PBEsol predicts that Mg2Pb (No. 225) has a Voigt-Reuss-Hill Poisson ratio ν_VRH of 0.261, an aggregate compressional wave velocity VP of 3.571 km s⁻¹, a transverse elastic wave velocity in the polycrystal of 2.030 km s⁻¹ and a Debye temperature from elastic wave velocities of 225.3 K. Measurements on Mg2Pb (Fm-3m) find a Poisson's ratio of 0.21 and a Debye temperature of 244 K.

PBEsol predicts that rock-salt SrTe has a Voigt-Reuss-Hill Poisson ratio ν_VRH of 0.245, an aggregate compressional wave velocity VP of 3.620 km s⁻¹, a transverse elastic wave velocity in the polycrystal of 2.102 km s⁻¹ and a Debye temperature from elastic wave velocities of 210.2 K.

LDA gives rock-salt PbTe (Fm-3m) (at 3 GPa) a Voigt-Reuss-Hill Poisson ratio ν_VRH of 0.273, an aggregate compressional wave velocity VP of 3.438 km s⁻¹, a transverse elastic wave velocity in the polycrystal of 1.920 km s⁻¹ and a Debye temperature from elastic wave velocities of 203.4 K. In experiments on PbTe (NaCl type, Fm-3m) at ambient pressure, the transverse speed of sound is 1600 m/s. In experiments on PbTe (cubic, Fm-3m) at ambient pressure, the Poisson's ratio is 0.27 (293 K, polycrystal average from single-crystal data). In experiments on PbTe (rock salt, Fm-3m) at ambient pressure, the Debye temperature is 176.7 K (0 K, from elastic constants, ultrasonic wave velocity). In experiments on PbTe (rock-salt, Fm-3m) at ambient pressure, the longitudinal speed of sound is 2910 m/s (ultrasonic).

PBEsol gives RbO3I (No. 160) (remark: doubtful: two programs disagree under PBEsol) a Voigt-Reuss-Hill Poisson ratio ν_VRH of 0.230.

PBEsol predicts that C15 HfNi2 has a Voigt-Reuss-Hill Poisson ratio ν_VRH of 0.301, an aggregate compressional wave velocity VP of 5.069 km s⁻¹, a transverse elastic wave velocity in the polycrystal of 2.705 km s⁻¹ and a Debye temperature from elastic wave velocities of 380.2 K.

PBEsol predicts that ZnO (F-43m) (+1% biaxial strain in the (001) plane) has a Voigt-Reuss-Hill Poisson ratio ν_VRH of 0.375, an aggregate compressional wave velocity VP of 5.864 km s⁻¹, a transverse elastic wave velocity in the polycrystal of 2.621 km s⁻¹ and a Debye temperature from elastic wave velocities of 386.4 K. Experiment gives unstrained ZnO (hexagonal, P63mc) a Poisson's ratio of 0.358 (polycrystal, 293 K). Experiment gives unstrained ZnO (hexagonal, point group 6mm, P63mc) a longitudinal speed of sound of 6400 m/s, or 6.4 km/s (single crystal, extensional mode). Experiment gives unstrained ZnO (wurtzite, P63mc) a Debye temperature of 416 K (extrapolated to 0 K). Experiment gives unstrained ZnO (zincite, P63mc) a transverse speed of sound of 2.95 km/s.

PBEsol gives C15 HfW2 (No. 227) a Voigt-Reuss-Hill Poisson ratio ν_VRH of 0.318, an aggregate compressional wave velocity VP of 4.670 km s⁻¹, a transverse elastic wave velocity in the polycrystal of 2.415 km s⁻¹ and a Debye temperature from elastic wave velocities of 307.9 K.

PBEsol gives NbRuSb half-Heusler a Voigt-Reuss-Hill Poisson ratio ν_VRH of 0.331, an aggregate compressional wave velocity VP of 5.543 km s⁻¹, a transverse elastic wave velocity in the polycrystal of 2.788 km s⁻¹ and a Debye temperature from elastic wave velocities of 348.1 K.

AM05 gives rock-salt ScAs (No. 225) a Voigt-Reuss-Hill Poisson ratio ν_VRH of 0.246, an aggregate compressional wave velocity VP of 5.775 km s⁻¹, a transverse elastic wave velocity in the polycrystal of 3.354 km s⁻¹ and a Debye temperature from elastic wave velocities of 409.2 K.

PBEsol gives cubic BAs (No. 216) ((111)-plane biaxial strain: -1.6%) a Voigt-Reuss-Hill Poisson ratio ν_VRH of 0.167, an aggregate compressional wave velocity VP of 7.889 km s⁻¹, a transverse elastic wave velocity in the polycrystal of 4.987 km s⁻¹ and a Debye temperature from elastic wave velocities of 691.7 K. Measurements on unstrained BAs (cubic, F-43m) find a Poisson's ratio of 0.22. Measurements on unstrained BAs (zincblende, F-43m) find a Debye temperature of 800 K.

PET-OMAD-S (machine-learned potential) predicts that rock-salt ScSe (No. 225) has a Voigt-Reuss-Hill Poisson ratio ν_VRH of 0.309, an aggregate compressional wave velocity VP of 5.375 km s⁻¹, a transverse elastic wave velocity in the polycrystal of 2.826 km s⁻¹ and a Debye temperature from elastic wave velocities of 348.7 K.

AM05 predicts that face-centered cubic Li has a Voigt-Reuss-Hill Poisson ratio ν_VRH of 0.289. In the lab, Li (bcc, Im-3m) shows a Poisson's ratio of 0.36.